Experimentally, MoO3 (orthorhombic alpha-MoO3, Pnma) has a smallest direct gap of 3.2 eV (nanostructure, diffuse reflectance spectroscopy).
Q: What does PBE0@PBE give for an ultrathin sheet of α-molybdenum trioxide (Pnma) (thickness 1 layer)?
A: The calculated smallest direct gap is 4.826 eV.

Experimentally, GeSe (Pnma) has a smallest direct gap of 1.52 eV (nanostructure, 4 layers, diffuse reflectance).
Q: What does DFT-LDA give for an ultrathin sheet of α-germanium selenide (N = 2 layers)?
A: The calculated smallest direct gap is 0.724 eV.

Experimentally, NaNbO3 (Pbcm) has a smallest direct gap of 4.45 eV (295 K, spectroscopic ellipsometry).
Task: estimate the PBE0@PBE result for rhombohedral sodium niobate (R3c).
Answer: calculated smallest direct gap 5.477 eV

Experiment gives bulk GeO2 (rutile, P42/mnm) a band gap of 4.68 eV.
Q: What does HSE06@PBE give for alpha-cristobalite germanium dioxide(0 0 1) (P41212) (d_slab = 5.5 Å)?
A: The calculated smallest direct gap is 3.736 eV.

In experiments on Ga0.5In0.5P (alloy, F-43m), the band gap is 1.9 eV (298 K, direct, random alloy (disordered Ga/In)).
Q: What does HSE06@PBE give for GaInP2 (P3m1)?
A: The calculated smallest direct gap is 1.403 eV.

In the lab, Ta2O5 (Amm2) shows a band gap of 4.0 eV (powder, diffuse reflectance).
Q: What does GGA-PBE give for tantalum pentoxide (Pmmn)?
A: The calculated smallest direct gap is 3.049 eV.

Task: estimate the HSE06@PBE result for GeO4Si(0 0 1) (P21) (d_slab = 14.1 Å).
Answer: calculated smallest direct gap 4.848 eV

Q: What does PBE0@PBE give for GeSi2(0 0 1) (C2/m) (H-terminated 10.0 Å slab)?
A: The calculated smallest direct gap is 2.783 eV.

Task: estimate the HSE06@PBE result for O6TeY2 (R-3).
Answer: calculated smallest direct gap 4.999 eV

In experiments on ZnGeN2 (Pna21), the band gap is 3.2 eV (powder, diffuse reflectance at room temperature).
Q: What does DFT-LDA give for orthorhombic ZnGeN2 (Pna21)?
A: The calculated smallest direct gap is 2.015 eV.

Task: estimate the PBEsol0 result for lithium thiophosphate (I-42m).
Answer: calculated smallest direct gap 4.702 eV

Task: estimate the HSE result for the (0001) surface of 4H-Ge (P63/mmc) (6.6 Å film, hydrogen-capped).
Answer: calculated smallest direct gap 1.484 eV

Task: estimate the GGA-PBEsol result for the (11-20) surface of PbSnSSe (R3m) (8.4 Å film).
Answer: calculated smallest direct gap 0.996 eV

In experiments on bulk SiC (cubic, F-43m), the smallest direct gap is 6.0 eV (300 K).
Q: What does GGA-PBE give for 2H-silicon carbide(10-10) (H-terminated 13.4 Å slab)?
A: The calculated smallest direct gap is 2.919 eV.

Task: estimate the HSE06@PBE result for Al2InP3(1 0 0) (Imm2) (d_slab = 7.9 Å).
Answer: calculated smallest direct gap 2.497 eV

Q: What does GGA-PBEsol give for the (11-20) surface of Ge3Si2C (P3m1) (7.4 Å film) (remark: doubtful: the gap is so narrow that the bands may be crossed or inverted)?
A: The calculated smallest direct gap is 0.110 eV.